| formula | space group | theory | result | lab value |
|---|---|---|---|---|
| Cs2Sb | No. 62 | rVV10 | a-axis length 16.195 Å; unit-cell parameter b 6.372 Å; c 11.248 Å | a = 15.985, b = 6.319, c = 10.995 Å (diffraction, on the paper's own axes) |
| body-centered cubic Li | - | vdW-DF-cx | a-axis length 3.482 Å | a = 3.51 Å (bcc, 293 K, 99.92% Li, X-ray diffraction) |
| Cu4YBa2O8 | No. 65 | vdW-DF2 | a-axis length 3.989 Å; unit-cell parameter b 28.214 Å; c 3.938 Å | a = 3.842, c = 27.235 Å (orthorhombic Y124, Ammm, ceramic, Ammm setting, X-ray diffraction, on the paper's own axes) |
| ilmenite TiNiO3 | - | RPBE | a-axis length 5.103 Å; c 14.032 Å | a = 5.039, c = 13.811 Å (ilmenite type) |